ZrTe2 (P-3m1), on the lattice of IrTe2 by PBE+D3(BJ) => calculated band gap 0.00 eV
rhombohedral La2Zn17 (R-3m, #166) by optB88-vdW => calculated band gap 0.00 eV
HfZrO4 (Pc) by LDA => calculated band gap 3.86 eV
NaI (Fm-3m) by HSE06 => calculated band gap 4.89 eV [lab value: band gap 5.9 eV]
trigonal LaScAlN3 (P3m1, #156) by TPSS => calculated band gap 0.00 eV
tetragonal tungstia (P4/nmm, #129) by GW (G0W0@PBE) => calculated band gap 1.08 eV [lab value: WO3 (P21/c): band gap 2.68 eV (bulk)]
orthorhombic K2NaAlAs2 (Ibam, #72) by HSE06@PBE => calculated band gap 1.68 eV
4H-stannic sulfide by GW (G0W0@LDA) => calculated band gap 1.90 eV [lab value: band gap 2.22 eV (4-layer polytype, optical absorption)]
monoclinic manganous iodide (C2/m, #12), +2.4% axial strain in the [010] direction by LDA => calculated band gap 1.05 eV [lab value: MnI2 (P-3m1): band gap 4.4 eV (film, 1 layer, scanning tunnelling microscopy and spectroscopy)]
InAlP2 (P-4m2) by LDA => calculated band gap 1.49 eV [lab value: Al0.5In0.5P (alloy, F-43m): smallest direct gap 2.69 eV (film, 5 K)]
Sc2InAlN4 (C2/m), +1.6% uniaxial strain along [100] by PBE => calculated band gap 1.64 eV
orthorhombic CsCdI2Br (Pmm2, #25) by LDA => calculated band gap 1.03 eV